| Crystal | Space group | System | Functional | Result | measured |
|---|---|---|---|---|---|
| Sc2Ge2Te5 | P-3m1 | -2.25% biaxial strain in the (0001) plane | rev-vdW-DF2 | lattice parameter a 4.074 Å; unit-cell parameter c 17.34 Å; density 5.814 g/cc; mean nearest-neighbour distance 2.894 Å; d_min(Sc–first shell) 2.826 Å; longest Sc bond length in the first coordination shell 3.041 Å | - |
| Co2Pd3CrO6 | C2/m, #12 | (001) biaxial strain, ε = -1.5% | PBEsol | lattice parameter a 4.837 Å; b-axis length 8.379 Å; unit-cell parameter c 6.204 Å; density 8.004 g/cc; mean nearest-neighbour distance 1.915 Å; d_min(Cr–first shell) 1.926 Å | - |
| NbGa3 | I4/mmm | - | PBEsol | lattice parameter a 3.773 Å; unit-cell parameter c 8.677 Å; density 8.120 g/cc; mean nearest-neighbour distance 2.668 Å; d_min(Ga–first shell) 2.668 Å; longest Ga bond length in the first coordination shell 2.875 Å | a = 3.793, c = 8.705 Å (293 K, X-ray diffraction) |
| ordered Sc0.5Ga0.5N | R-3m, #166 | (0001) biaxial strain, ε = +1% | PBE | lattice parameter a 3.173 Å; unit-cell parameter c 14.88 Å; density 5.476 g/cc; mean nearest-neighbour distance 2.201 Å; d_min(Sc–first shell) 2.236 Å; longest Sc bond length in the first coordination shell 2.236 Å | - |